{"formula": "hcp aluminium", "sg": "P63/mmc, no. 194", "xc": "DFT-PBEsol", "cell volume per atom [Å³/atom]": 16, "experiment": "Al (Fm-3m): volume 16.41 Å³/atom (diffraction)"}
{"formula": "Si2CGe", "sg": "P3m1, no. 156", "case": "-1.2% uniaxial strain parallel to [0001]", "xc": "PET-OMat-S (machine-learned potential)", "cell volume per atom [Å³/atom]": 15}
{"formula": "ZrSiC2", "sg": "P63mc, no. 186", "xc": "DFT-PBEsol", "cell volume per atom [Å³/atom]": 13}
{"formula": "Al2GaN3", "sg": "P3m1", "xc": "DFT-PBEsol", "cell volume per atom [Å³/atom]": 11}
{"formula": "TiSiC2", "sg": "P63mc, no. 186", "xc": "PET-MAD-S 1.6 (machine-learned potential)", "cell volume per atom [Å³/atom]": 12}
{"formula": "BaSrZrTiO6", "sg": "Pmm2", "case": "+1.5% uniaxial strain along [001]", "xc": "MACE-MPA-0 (machine-learned potential)", "cell volume per atom [Å³/atom]": 14}
{"formula": "ordered In0.25Ga0.75Te0.5Se0.5", "sg": "P3m1, no. 156", "case": "(0001) biaxial strain, ε = -1.6%", "xc": "SevenNet-0+D3(BJ) (machine-learned potential)", "cell volume per atom [Å³/atom]": 28}
{"formula": "VNbSe4", "sg": "Cmmm, no. 65", "xc": "MACE-MPA-0 (machine-learned potential)", "remark": "not the ground state", "cell volume per atom [Å³/atom]": 23}
{"formula": "Hf2TaN3", "sg": "Cm, no. 8", "xc": "DFT-r2SCAN", "cell volume per atom [Å³/atom]": 11}
{"formula": "VWHf2O8", "sg": "Cmmm, no. 65", "case": "(100) biaxial strain, ε = +2%", "xc": "CHGNet 0.3.0 (machine-learned potential)", "cell volume per atom [Å³/atom]": 12}
{"formula": "SnGaSrH", "sg": "P3m1, no. 156", "xc": "DFT (LDA)", "cell volume per atom [Å³/atom]": 21, "experiment": "volume 22.59 Å³/atom (diffraction)"}
{"formula": "AlBiO3", "sg": "R3m, no. 160", "case": "(0001) biaxial strain, ε = -2.4%", "xc": "revTPSS", "cell volume per atom [Å³/atom]": 11}
{"formula": "AlBaBO3F2", "sg": "P-62c, no. 190", "case": "(0001) biaxial strain, ε = -1.5%", "xc": "DFT-PBEsol", "cell volume per atom [Å³/atom]": 12, "experiment": "unstrained AlBaBO3F2 (P63/m): volume 12.12 Å³/atom (diffraction)"}
{"formula": "Pt3Ru7", "sg": "Amm2, no. 38", "case": "-1.2% uniaxial strain parallel to [001]", "xc": "DFT-PBEsol", "cell volume per atom [Å³/atom]": 14}
{"formula": "AuPO2", "sg": "R-3m", "xc": "PW91", "cell volume per atom [Å³/atom]": 14}
{"formula": "CsCdClI2", "sg": "Pmmm", "case": "-0.5% biaxial strain in the (010) plane", "xc": "PET-MAD-S 1.6 (machine-learned potential)", "cell volume per atom [Å³/atom]": 37}
{"formula": "ordered Hf0.5Zr0.5ReSi", "sg": "Pm, no. 6", "xc": "DFT-PBE", "cell volume per atom [Å³/atom]": 16}
{"formula": "tantalum digermanide", "sg": "I4/mmm, no. 139", "xc": "DFT-PBE", "cell volume per atom [Å³/atom]": 16, "experiment": "TaGe2 (P6222): volume 15.79 Å³/atom (diffraction)"}
{"formula": "Co9LuGe2", "sg": "I41/amd, no. 141", "xc": "DFT-PBE", "cell volume per atom [Å³/atom]": 13}
{"formula": "WRu2Co", "sg": "P4/mmm", "xc": "DFT-PBE", "cell volume per atom [Å³/atom]": 13}
{"formula": "B1 potassium fluoride", "xc": "DFT (LDA)", "cell volume per atom [Å³/atom]": 17, "experiment": "volume 19.11 Å³/atom (diffraction)"}
{"formula": "Sn3Ge3As8", "sg": "R-3m", "case": "at 1 GPa", "xc": "r²SCAN+D3(BJ)-ATM", "cell volume per atom [Å³/atom]": 24}
{"formula": "ordered ZnSn0.5Ge0.5O3", "sg": "R3, no. 146", "case": "(10-10) biaxial strain, ε = +0.75%", "xc": "MACE-MPA-0+D3(BJ) (machine-learned potential)", "cell volume per atom [Å³/atom]": 11}
{"formula": "Al3Sc2BN6", "sg": "P3m1, no. 156", "xc": "DFT-PBE", "cell volume per atom [Å³/atom]": 11}